Computed values

formula, space group, system, expt., method, magnetic moment [μB per atom]
ZnMnSe₂, P3̄m1, "(101̄0) slab, 9.8 Å film", -, GGA-PBEsol, 1.20
AgCo, P6̄m2, "(112̄0) slab, 6.8 Å film", -, RPBE, 0.91
MnSO4, Cmcm, -, -, LDA+U, 0.83
PtNi, R3̄m, "(112̄0) slab, 6.7 Å film", -, GGA-PBEsol, 0.53
Ni₃Cl₅Br, Cm, "2D form, 1 layer", -, vdW-DF2, 0.67
AgAuNi₂, C2/m, "(010) slab, 4.2 Å film", -, GGA-PBE, 0.33
AlCo, P-6m2, "(11-20) surface, 6.8 Å film", -, GGA-PBEsol, 0.34
Heusler MnNi2Sb, Fm-3m, -, saturation moment per atom = 0.925 μB (low-temperature magnetization), RPBE, 1.06